Task: estimate the r²SCAN result for sodium scandium tetrafluoride (space group P2/c).
Answer: volume 13.5 Å^3/atom
Measurements on NaScF4 (P31) find a volume of 12.50 Å³/atom (293 K, diffraction).

Q: What does r²SCAN give for LiZn2GaO4 (space group Cmcm)?
A: The magnetization M is 0.00 μB per atom.

Task: estimate the r2SCAN+U fit to orders result for V3O5 (space group P2/c) (transition: Curie).
Answer: mean-field Curie temperature from energy mapping 229 K, θCW (fit to energies of magnetic configurations) 184 K, magnon bandwidth from energy mapping 196 meV and spin stiffness D (fit to magnetic orderings) 67 meV Å²
Experimentally, it has a Curie-Weiss temperature of -338 K (monoclinic, low-temperature, below the 430 K transition).

Q: What does r²SCAN give for Gd(TeO3)F (space group P21/m)?
A: The formation energy from the elements is -2.60 eV per atom.

Task: estimate the r²SCAN result for Th3Co2Si7 (space group Cmmm).
Answer: magnetization M 0.00 μB per atom

Task: estimate the r2SCAN+rVV10 result for ordered K0.2Li0.8Br (space group R-3m).
Answer: magnetization M 0.00 μB per atom

Task: estimate the r2SCAN+rVV10 result for ordered Hf0.5Zr0.5Br2 (space group P-6m2) (gap: HSE06, wavelength: 589, thickness: 500).
Answer: calculated Kane parameter Ep for the transition across the lowest direct bandgap 0.14 eV

Q: What does r2SCAN+rVV10 give for CsOsO3F3 (space group P-1)?
A: The mass density is 5.32 g/cm³, the formation energy with respect to competing phases is -64 meV per atom and the atomization energy per atom is 4.46 eV per atom.